Computed values

crystal; space group; system; functional; remark; result; expt.
stannite SnFeCu2S4(100); -; thickness t = 10.8 Å; LDA; not the ground state; calculated band gap 0.00 eV; bulk SnFeCu2S4 (I-42m): optical gap = 1.32 eV (at an unstated temperature, from a Tauc plot of absorbance, the lower of two powders, the other giving 1.39 eV)
Al3Pt2Ir; Fmmm, no. 69; Ge_{Al} (next to 4 Al, 2 Ir and 6 Pt), 1 out of 12; r²SCAN; -; "lattice constant a 5.680 Å; lattice constant b 5.681 Å; lattice constant c 21.28 Å; mean distance from the doped site to its 12 nearest neighbours 2.759 Å; change in volume per atom 0.971 %"; -
HfY4N5(110); I4/m, no. 87; thickness t = 16.0 Å; r²SCAN+SOC; -; work function 1.89 eV; -
CsAsH2; Cm, no. 8; neutral Vac_{Cs}, 48-atom simulation cell; LDA; doubtful: the moment doesn't fit the electron count, so bands are partly filled on this k-mesh; "net spin moment of the cell 0.716 μB; largest spin moment on one atom 0.042 μB"; -
Ga3In5Se5S3; Cm, no. 8; -; PET-OMat-S+D3(BJ) (machine-learned potential); -; energy of formation -0.54 eV/atom; -
RuRh2Pt; I4/mmm; -; PET-OMat-S (machine-learned potential); -; "shear modulus (Hill average) 146.8 GPa; Young's modulus (Hill average) 370.9 GPa; elastic constant C11 405.5 GPa; elastic constant C12 190.8 GPa; elastic constant C13 186.9 GPa; elastic constant C33 407.4 GPa"; -
Ti2HfTe6; P-31c, no. 163; -; rev-vdW-DF2; -; density of states within about 0.4 eV of the Fermi level 0.512 states/eV per atom; -
Al6Cu2Ni3Co; Amm2, no. 38; neutral Al_{Ni} (site 1 of 3), 24-atom simulation cell; r²SCAN; -; "mean outward shift of the defect site's first shell of neighbours 0.049 Å; largest shift of a host atom 0.099 Å"; -